Calculated properties

compound & symmetry & system & functional & remark & result & experimental value \\
\hline
SrW4O12 & Im-3m & temperature: 300, grain: 20, mass of: Sr, mass: 300.0 & Boltzmann equation in r2SCAN+rVV10, with Sr's mass set to 300 & without scattering by electrons; metallic, and in good metals electrons carry most of the heat; the lattice part leaves out scattering by electrons, so may be too high & κL along b at 300 K (r2SCAN, phonon BTE, modified mass for one element) 17.78 W m-1 K-1; c-axis lattice thermal conductivity at 300 K from the Boltzmann transport equation in r2SCAN with the atomic mass of one element altered 17.78 W m-1 K-1; direction-averaged κL (20 nm grains, 300 K, r²SCAN phonon BTE, one element's mass changed) 9.16 W m-1 K-1 & - \\
anti-ThCr2Si2-type Er₂BiO₂ & I4/mmm, No. 139 & - & r2SCAN meta-GGA & - & energy width ΔE of the transparent range above the lowest plasmon resonance 0.45 eV; width of the hyperbolic energy window 2.02 eV; chroma in the L*a*b* color space 52; CIE 1976 lightness (L*) 73; CIE a* 16; b* color value (+ yellow, − blue) 49 & - \\
high-temperature Ru₂Ge₃ & - & - & HSE06 hybrid DFT & - & calculated smallest direct gap 0.78 eV & band gap = 0.34 eV (tetragonal high-temperature phase, high-temperature phase, gap derived from resistivity, resistivity vs temperature) \\
Ga2Si2O7 & P-1 & temperature: 300 & r2SCAN meta-GGA & - & largest principal value of the r2SCAN BTE lattice thermal conductivity tensor at 300 K 16.53 W m-1 K-1; direction-averaged phonon thermal conductivity of the isotopically pure crystal at 300 K from the Boltzmann transport equation with r2SCAN 14.22 W m-1 K-1; four-phonon scattering fraction for heat-carrying modes at 300 K from the Boltzmann transport equation with r2SCAN 7.6 %; thermal-conductivity-weighted median phonon mean free path at 300 K from r2SCAN BTE calculations 92.8 nm; r2SCAN-BTE κl ∥ a at 300 K 15.83 W m-1 K-1; κph(300 K) parallel to b from the Peierls–Boltzmann equation at the r²SCAN level 12.19 W m-1 K-1 & - \\
BaAl3Si & I4mm & - & r2SCAN meta-GGA & - & ωp,mid/ωp,max (principal values) 1; fraction of incident solar radiation absorbed by a flat surface 42 %; light transmittance τv of a layer of thickness 10 nm under daylight illumination 16 %; −ε′/ε″ (800 nm) 0.00; optical reflectance for 800 nm light 53 %; reflectance difference between polarizations at 800 nm 8 points & - \\
Os₂TaAl & Fm-3m, No. 225 & - & r2SCAN meta-GGA & - & calculated bandgap energy 0.00 eV & - \\
CdAl₁₀O₁₆ & R3m, No. 160 & temperature: 300, mass of: Cd, mass: 65.4 & Boltzmann equation in the hybrid HSE06, with Cd's mass set to 65.4 & - & proportion of lattice thermal conductivity due to interband phonon tunnelling at 300 K (Boltzmann transport, HSE06, modified mass for one element) 10.41 %; proportion of heat-carrying phonon scattering due to 4-phonon interactions at 300 K (Peierls-Boltzmann equation, HSE06 hybrid functional, one element assigned a different mass) 4.4 %; Λ50% of κL accumulation (300 K, BTE, HSE06, one element's mass changed) 71.6 nm; HSE06 phonon BTE thermal conductivity in the a direction at 300 K with a modified mass for one atomic species 11.11 W m-1 K-1; lattice thermal conductivity along the b axis at 300 K from the Boltzmann transport equation in HSE06 with the atomic mass of one element changed 11.11 W m-1 K-1; lattice thermal conductivity along the c axis at 300 K (BTE, HSE06) with the atomic mass of one element altered 13.24 W m-1 K-1 & - \\
MnV₂O₅ & Cmcm, No. 63 & temperature: 300 & r2SCAN meta-GGA & without scattering by spins & largest principal value of the r2SCAN BTE lattice thermal conductivity tensor at 300 K 4.87 W m-1 K-1; direction-averaged phonon thermal conductivity of the isotopically pure crystal at 300 K from the Boltzmann transport equation with r2SCAN 3.89 W m-1 K-1; r2SCAN-BTE κl ∥ a at 300 K 4.87 W m-1 K-1; κph(300 K) parallel to b from the Peierls–Boltzmann equation at the r²SCAN level 2.88 W m-1 K-1; c-axis κ_lat at 300 K from first-principles Boltzmann transport (r²SCAN) 3.91 W m-1 K-1 & - \\
SrFeIrO₆ & P312, No. 149 & - & r2SCAN meta-GGA & without scattering by spins & r2SCAN-BTE κl ∥ a at 300 K 7.53 W m-1 K-1; κph(300 K) parallel to b from the Peierls–Boltzmann equation at the r²SCAN level 7.53 W m-1 K-1; c-axis κ_lat at 300 K from first-principles Boltzmann transport (r²SCAN) 3.75 W m-1 K-1; direction-averaged phonon thermal conductivity of the isotopically pure crystal at 300 K from the Boltzmann transport equation with r2SCAN 6.29 W m-1 K-1; largest principal value of the r2SCAN BTE lattice thermal conductivity tensor at 300 K 7.53 W m-1 K-1 & - \\
Li₃LuCl₆ & C2, No. 5 & - & r2SCAN meta-GGA & - & G-modulus 13 GPa; E 32 GPa & - \\
NaInCl3 & P21 & - & HSE06 hybrid DFT & - & calculated smallest direct gap 3.56 eV & - \\
BaNi2F6 & P-31m & - & r2SCAN+U & - & G-modulus 24 GPa; E 64 GPa & - \\
Cu2MgSnTe4 & I-4 & (121) surface & r2SCAN+rVV10 & - & E_surf 0.56 J m-2 & - \\
ordered Mg₀.₅Hg₀.₅O & R-3m, No. 166 & - & HSEsol & - & εs 7.9 & - \\
Ag2Al2SeS3 & C2 & - & BSE on r2SCAN & - & linear dichroism at the S 1s absorption edge 0.07 Mb; E_CBM − E_peak for the first S K-edge XANES peak (BSE) -0.9 eV & - \\
NdGaO3 & Pnma & gap: HSE06, wavelength: 589, thickness: 500 & r2SCAN meta-GGA & 4f levels left out & calculated Kane energy at the minimum direct band gap 2.80 eV & - \\
Rb₂SnAs₂ & Ibam, No. 72 & - & r2SCAN meta-GGA & - & volume 36.9 Å^3/atom & volume = 36.15 Å³/atom (diffraction) \\
TiSnO4 & Cmmm & - & DD-RSH-CAM with spin-orbit coupling & - & calculated bandgap energy 4.49 eV & - \\
MgAu2 & Cmcm & - & r2SCAN+rVV10 & - & net transport spin polarization along the majority-spin direction 0.00 %; √⟨v_F²⟩ 11.47 10⁵ m/s; minimum plasma frequency over all directions 6.57 eV; ρλ 12.1 10⁻¹⁶ Ω m²; best-axis resistivity scaling figure of merit ρ0 × λ 11.1 10⁻¹⁶ Ω m²; ρ × λ (worst-case axis) 13.1 10⁻¹⁶ Ω m² & - \\
Ag3SbO4 & P4122 & - & evGW0 & - & calculated bandgap energy 1.26 eV & - \\
Na₃P & P6₃/mmc, No. 194 & - & HSE06+D3 & - & calculated bandgap energy 1.41 eV & - \\
zinc-blende GaAs & - & - & Boltzmann equation in r2SCAN & - & relative coherence contribution to the lattice thermal conductivity at 300 K (BTE, r2SCAN) 0.28 %; ratio of κL in the most conductive direction to that in the least conductive at 300 K (Boltzmann transport, r²SCAN) 1.00; smallest principal value of the lattice thermal conductivity tensor at 300 K calculated with the r²SCAN functional 44.3 W m-1 K-1; average relative linewidth ⟨Γ/ω⟩ at 300 K from the r2SCAN phonon Boltzmann equation 0.47 %; κl,avg (300 K, phonon BTE, r2SCAN) 44.31 W m-1 K-1 & thermal conductivity = 0.46 W/(cm K), or 46 W/(m K) (300 K) \\
Cd₂B₂O₅ & P-1, No. 2 & - & Boltzmann equation in the hybrid HSE06 & - & ratio of coherences' conductivity κC to total lattice thermal conductivity at 300 K (Boltzmann equation, HSE06) 16.87 %; highest-to-lowest directional ratio of lattice thermal conductivity κl at 300 K obtained by solving the BTE with HSE06 1.52; smallest principal value of the lattice thermal conductivity tensor at 300 K (HSE06) 1.93 W m-1 K-1; average phonon linewidth as a percentage of frequency at 300 K from a BTE calculation at the HSE06 level 4.59 %; direction-averaged lattice thermal conductivity κ_lat at 300 K from the HSE06 phonon BTE 2.37 W m-1 K-1 & - \\
Cu₃InTe₄ & P-4m2, No. 115 & - & Boltzmann equation in r2SCAN+rVV10 & without scattering by electrons; metallic, and in good metals electrons carry most of the heat; the lattice part leaves out scattering by electrons, so may be too high & ratio of κL in the most conductive direction to that in the least conductive at 300 K (Boltzmann transport, r²SCAN) 1.50; smallest eigenvalue of the κL tensor at 300 K (r2SCAN-BTE) 4.50 W m-1 K-1; average lattice thermal conductivity at 300 K (r2SCAN+rVV10) 6.01 W m-1 K-1 & - \\
ordered CuIn₀.₅Ga₀.₅Te₂ & I-4, No. 82 & - & r2SCAN's bands fitted to HSE06's (with spin-orbit coupling) & - & bandgap of the input band structure (HSE06 with SOC) 0.94 eV & - \\
Sc₂SiTe & R-3m, No. 166 & - & r2SCAN meta-GGA & without scattering by electrons; metallic, and in good metals electrons carry most of the heat; the lattice part leaves out scattering by electrons, so may be too high & κel at 300 K from the Wiedemann–Franz relation 34.00 W m-1 K-1; r2SCAN-BTE κl ∥ a at 300 K 9.04 W m-1 K-1; κph(300 K) parallel to b from the Peierls–Boltzmann equation at the r²SCAN level 9.04 W m-1 K-1; c-axis κ_lat at 300 K from first-principles Boltzmann transport (r²SCAN) 8.75 W m-1 K-1; direction-averaged phonon thermal conductivity of the isotopically pure crystal at 300 K from the Boltzmann transport equation with r2SCAN 9.32 W m-1 K-1; largest principal value of the r2SCAN BTE lattice thermal conductivity tensor at 300 K 9.04 W m-1 K-1 & - \\
ordered HgSe₀.₅S₀.₅ & I-42d, No. 122 & - & Meep, on r2SCAN & - & wire-grid polarizer extinction ratio at 193 nm 26.8 dB; wire-grid transmission for the passed polarisation at 193 nm 29 % & - \\
AgAlO₂ & Pna2₁, No. 33 & - & HSE06 hybrid DFT & - & volume 12.8 Å^3/atom & volume = 12.73 Å³/atom (diffraction) \\
Ga₂VO₄ & Imma, No. 74 & - & r2SCAN+U+rVV10 & - & highest magnetic moment on any atom 2.14 μB; saturation magnetization 0.00 T; absolute spin polarisation at the Fermi level 0.00 %; lowest energy among non-FM spin configurations, referenced to FM -123 meV per magnetic atom & - \\
Ca₃WO₆ & R-3, No. 148 & - & HSE06 hybrid DFT & - & calculated bandgap energy 4.90 eV & Ca3WO6 (P21/c): band gap = 3.6 eV (powder, diffuse reflectance) \\
LaAuO₂ & R-3m, No. 166 & - & r2SCAN meta-GGA & - & G-modulus 20 GPa; E 55 GPa & - \\
Pd₅Pt₅Cu₂ & C2/m, No. 12 & - & r2SCAN meta-GGA & - & incompressibility 217 GPa & - \\